Q: What does PET-OMAD-S (machine-learned potential) give for orthorhombic AlGa$_3$AsSb$_3$ [#25]?
A: The K$_0$ is 52 GPa.

Q: What does HSE06+D3 give for hexagonal YHBr$_2$ [#194] (biaxial ε$_∥$ = +2.4%, (0001) plane)?
A: The theoretical minimum direct energy gap is 4.586 eV, the E(ε) − E(0) is 8.821 meV atom⁻¹ and the average in-plane normal stress (+ tensile, − compressive) is 2.542 GPa.

Q: What does PET-MAD-S 1.6 (machine-learned potential) give for wurtzite InAs (+2% [11-20] uniaxial strain, lateral dimensions fixed) (remark: without LO-TO splitting)?
A: The highest optical phonon frequency at Γ is 204 1/cm.
In the lab, InAs (P63mc) shows a highest zone-centre phonon of 217.2 cm⁻¹ (nanostructure, 78 K, Raman scattering).

Task: estimate the hybrid DFT (HSE06) result for trigonal Sn$_2$Sc$_2$S$_5$ [#164].
Answer: theoretical minimum direct energy gap 1.118 eV

Task: estimate the DFT (r2SCAN) result for triclinic GePb$_2$SiC$_3$Sn [#1].
Answer: volume 18.1 Å³ per atom

Task: estimate the DFT (r2SCAN) result for wurtzite-derived Mg$_2$SbN$_3$.
Answer: unit cell dimension a 10.26 Å, unit-cell parameter b 5.897 Å, c lattice constant 5.357 Å, theoretical density 4.354 g/cc, ⟨d$_{NN}$⟩ 2.006 Å and average nearest-neighbor distance around Sb (CN = 4) 1.997 Å

Task: estimate the r2SCAN+D3(BJ) result for YHfNO2 [I212121].
Answer: one-third of the trace of the high-frequency dielectric tensor 5.407 and zero-frequency electronic refractive index (directional average) 2.325

Task: estimate the r2SCAN0 result for rhombohedral ScNaS$_2$ [#166] (using the ScInS$_2$ cell parameters).
Answer: theoretical minimum direct energy gap 4.048 eV